Computed values

SevenNet-0 (machine-learned potential) predicts that PdNi4AlP (P4/mmm) (remark: without LO-TO splitting) has a highest zone-center phonon frequency of 326 cm⁻¹.
PBEsol+D3 gives Cs2 Hg1 Se4 Si1 (I-42m, #121) (remark: without LO-TO splitting) a highest zone-center phonon frequency of 396 cm⁻¹.
GGA-PBEsol predicts that Cd1 S4 Zn3 (Amm2, #38) (biaxially strained by +0.8% in the (001) plane) (remark: without LO-TO splitting) has a highest zone-center phonon frequency of 328 cm⁻¹.
SevenNet-l3i5 (machine-learned potential) gives ZrTiPd (P4/mmm) (remark: without LO-TO splitting) a highest zone-center phonon frequency of 234 cm⁻¹.
GGA-PBEsol predicts that In1 O1 Sr3 (Pm-3m, #221) (+2% biaxial strain parallel to (001), zero out-of-plane strain) (remark: without LO-TO splitting) has a highest zone-center phonon frequency of 222 cm⁻¹.
GGA-PBEsol gives Mg4 Sn1 Te5 (I4/mmm, #139) (remark: without LO-TO splitting) a highest zone-center phonon frequency of 214 cm⁻¹.
Tersoff (force field) predicts that C1 Si7 (Amm2, #38) (+1.12% shear, axes [100] and [001]) (remark: without LO-TO splitting) has a highest zone-center phonon frequency of 791 cm⁻¹.
MACE-MPA-0 (machine-learned potential) gives Ca1 Co1 H6 Li1 (F-43m, #216) (remark: without LO-TO splitting) a highest zone-center phonon frequency of 1862 cm⁻¹.
r²SCAN predicts that Ca2 La1 O6 Ta1 (C2/m, #12) (+3.38% shear, axes [100] and [010]) (remark: without LO-TO splitting) has a highest zone-center phonon frequency of 775 cm⁻¹.
GGA-PBEsol gives Nb1 O3 Rb1 (R3m, #160) (constrained to the KNbO3 lattice) (remark: without LO-TO splitting) a highest zone-center phonon frequency of 554 cm⁻¹.
rVV10 predicts that Al4TeSeS2 (R3m) (at 1 GPa) (remark: without LO-TO splitting) has a highest zone-center phonon frequency of 453 cm⁻¹.
GGA-PBEsol gives Hg1 S1 Te4 Zn4 (R3m, #160) (+1% [1-100] uniaxial strain, lateral dimensions fixed) (remark: without LO-TO splitting) a highest zone-center phonon frequency of 299 cm⁻¹.
MACE-MPA-0 (machine-learned potential) gives ZrFe4Pd (F-43m) (remark: without LO-TO splitting) a highest zone-center phonon frequency of 242 cm⁻¹.
PET-OMat-S+D3(BJ) (machine-learned potential) gives As4 Mg1 Na2 Rb2 Zn3 (Fmm2, #42) (remark: without LO-TO splitting) a highest zone-center phonon frequency of 305 cm⁻¹.
HSE gives Ru3 Ti5 (P4/mmm, #123) (remark: without LO-TO splitting) a highest zone-center phonon frequency of 362 cm⁻¹.
PET-OMat-S (machine-learned potential) gives Cu1 Ru1 Ti4 (P4/mmm, #123) (remark: without LO-TO splitting) a highest zone-center phonon frequency of 321 cm⁻¹.
HSE predicts that Ag2 K2 S4 Th1 (C2/m, #12) (+1.6% [100] uniaxial strain, lateral dimensions fixed) (remark: without LO-TO splitting) has a highest zone-center phonon frequency of 282 cm⁻¹.
HSE predicts that MgY3O (Pm-3m) (remark: without LO-TO splitting) has a highest zone-center phonon frequency of 352 cm⁻¹.
GGA-PBEsol predicts that Ba1 O1 (P6_3mc, #186) (remark: without LO-TO splitting) has a highest zone-center phonon frequency of 377 cm⁻¹. As measured, Ba1 O1 (Fm-3m) has a highest zone-centre phonon of 146 cm⁻¹ (infrared TO mode).
r²SCAN predicts that Au2 Ga1 Mg1 (P4/mmm, #123) (remark: without LO-TO splitting) has a highest zone-center phonon frequency of 230 cm⁻¹.
HSE06+D3(BJ) predicts that β-SeO2 (Pmc2_1, #26) (biaxially strained by +0.8% in the (001) plane) (remark: without LO-TO splitting) has a highest zone-center phonon frequency of 964 cm⁻¹.
PET-MAD-S 1.6 (machine-learned potential) gives Li4Rh4PbSi3 (I4mm) (remark: without LO-TO splitting) a highest zone-center phonon frequency of 435 cm⁻¹.
r²SCAN predicts that Cu1 Se2 Y1 (P2/m, #10) (remark: without LO-TO splitting) has a highest zone-center phonon frequency of 217 cm⁻¹.
r²SCAN gives Cd2 Se3 Te2 Zn3 (R3m, #160) (biaxially strained by -0.5% in the (11-20) plane) (remark: without LO-TO splitting) a highest zone-center phonon frequency of 232 cm⁻¹.
GGA-PBEsol gives Al1 Pt1 Ti1 (P6_3/mmc, #194) (remark: without LO-TO splitting) a highest zone-center phonon frequency of 342 cm⁻¹.
r²SCAN gives Ga7 N1 Sb6 (I-4m2, #119) (constrained to the Ga7NAs6 lattice) (remark: without LO-TO splitting) a highest zone-center phonon frequency of 388 cm⁻¹.
GGA-PBEsol gives In3AlP3Sb (Cm) (remark: without LO-TO splitting) a highest zone-center phonon frequency of 397 cm⁻¹.
PET-OMat-S (machine-learned potential) predicts that Cu3 Ni1 Sc4 (P4/mmm, #123) (remark: without LO-TO splitting) has a highest zone-center phonon frequency of 243 cm⁻¹.
r²SCAN gives Li2Sr2BrCl5 (P1) (remark: without LO-TO splitting) a highest zone-center phonon frequency of 272 cm⁻¹.
optB88-vdW predicts that ZrTi3S8 (R-3m) (at 6 GPa) (remark: without LO-TO splitting) has a highest zone-center phonon frequency of 397 cm⁻¹.
HSE06+D3 gives Ga2 Se1 Te1 (P-6m2, #187) (-2.4% uniaxial strain parallel to [11-20]) (remark: doubtful: the cell may not be fully relaxed; without LO-TO splitting) a highest zone-center phonon frequency of 302 cm⁻¹.
r²SCAN gives Pb6 S2 Se3 Te1 (P2/m, #10) (remark: without LO-TO splitting) a highest zone-center phonon frequency of 205 cm⁻¹.